Within PBEsol, tetragonal FeMnNi6 (P4/mmm, #123) (+3.6% shear deformation between [110] and [001]) is found to have a density of states within about 0.4 eV of the Fermi level of 0.931 states/eV per atom, a spin polarisation near the Fermi level of -16.05 %, a largest spin moment on one atom of 3.177 μB, an energy relative to the unstrained cell of 6.565 meV/atom and a shear stress of 5.393 GPa.

β-NbPt3 (at a pressure of 15 GPa) was studied in HSE06, where its density of states within about 0.4 eV of the Fermi level equals 0.304 states/eV per atom.

monoclinic Ca2PtRhSi2 (P21/m, #11) (-0.75% (001) biaxial strain) was studied in r2SCAN-L, where its density of states within about 0.4 eV of the Fermi level equals 0.567 states/eV per atom.

RhCoRu2Ni2 (Cm) (at 16 GPa) was studied in HSE06 (remark: doubtful: the cell isn't fully relaxed), where its density of states within about 0.4 eV of the Fermi level equals 0.516 states/eV per atom, its spin polarisation near the Fermi level equals 5.60 % and its largest spin moment on one atom equals 2.223 μB.

Within SCAN+rVV10, trigonal NbS7TeW3 (P3m1, #156) is found to have a density of states within about 0.4 eV of the Fermi level of 0.222 states/eV per atom.

HfWN2 (P-6) (+1.6% biaxial strain in the (10-10) plane, other dimensions held) was studied in LDA, where its density of states within about 0.4 eV of the Fermi level equals 0.171 states/eV per atom, its energy relative to the unstrained cell equals 13.61 meV/atom and its mean in-plane stress, positive in tension equals 11.68 GPa.

trigonal Ge4Pd6Pt (P3m1, #156) (lattice fixed to that of Ni6PtGe4) was studied in r2SCAN, where its density of states within about 0.4 eV of the Fermi level equals 0.327 states/eV per atom.

Within AM05, hexagonal AuMn3W2 (P63/mmc, #194) is found to have a density of states within about 0.4 eV of the Fermi level of 1.210 states/eV per atom, a spin polarisation near the Fermi level of 24.62 % and a largest spin moment on one atom of 0.456 μB.

Within BEEF-vdW, tetragonal FeMo2Pt9 (P4/mmm, #123) (lattice fixed to that of Cr2FePt9) is found to have a density of states within about 0.4 eV of the Fermi level of 1.177 states/eV per atom, a spin polarisation near the Fermi level of -9.05 % and a largest spin moment on one atom of 3.207 μB.

Within PBEsol, orthorhombic Cu2O5Sr2 (Pbam, #55) (uniaxial [001] strain of -2%) is found to have a density of states within about 0.4 eV of the Fermi level of 0.475 states/eV per atom, an energy relative to the unstrained cell of 2.277 meV/atom and a uniaxial stress, positive in tension of -3.416 GPa.

Within rVV10+SOC, hexagonal Fe3GeTe2 (P63/mmc, #194) is found to have a density of states within about 0.4 eV of the Fermi level of 0.836 states/eV per atom, a largest spin moment on one atom of 2.426 μB and a largest orbital moment on one atom, in size of 0.087 μB. When Fe3GeTe2 (P63/mmc) is measured, the ordered moment is 1.625 μB (for Fe, saturation moment per Fe at 0 K).

orthorhombic CrTa11 (Cmmm, #65) (+0.8% (001) biaxial strain) was studied in r2SCAN, where its density of states within about 0.4 eV of the Fermi level equals 1.202 states/eV per atom, its energy relative to the unstrained cell equals 1.460 meV/atom and its mean in-plane stress, positive in tension equals 1.747 GPa.